DFT results

crystal; space group; case; functional; remark; result; experiment
In₂SiS₃; P1̄; two-dimensional structure, 3-layer; MS0; doubtful: the k-points may have missed a band edge, or a crossing of bands; computed band gap 2.1 eV; -
HfMgAs₂; R3̄m; (112̄0) facet, 9.5 Å thick film; DFT (PBEsol); -; surface energy 1.3 J/m²; -
AgCd; Pm-3m; -; DFT-LDA; -; volume 18 Å³ per atom; volume 18.46 Å³/atom (diffraction)
BiAu₂BaSb; P4/nmm; (100) facet, 9.9 Å thick film; PET-OMAD-S (machine-learned potential); -; surface energy 0.5 J/m²; -
Mg4In3Ga2; C2/m; (100) surface, 9.2 Å film; HSE06 hybrid DFT; doubtful: it includes the strain energy of another functional's geometry; surface energy 0.6 J/m²; -
Mo₂ZrN₃; P6₃/mcm; -; HSE06 hybrid DFT; -; density of states within about 0.4 eV of the Fermi level 0.393 states/eV per atom; -
AgScP₂Se₆; -; S_Se center in a sheet, site fraction 1/18; r2SCAN meta-GGA; -; ionization potential 6.0 eV; -
CoRu₂Mo; P6̄m2; (112̄0) facet, 5.4 Å thick film; HSE06 hybrid DFT; -; work function 4.2 eV; -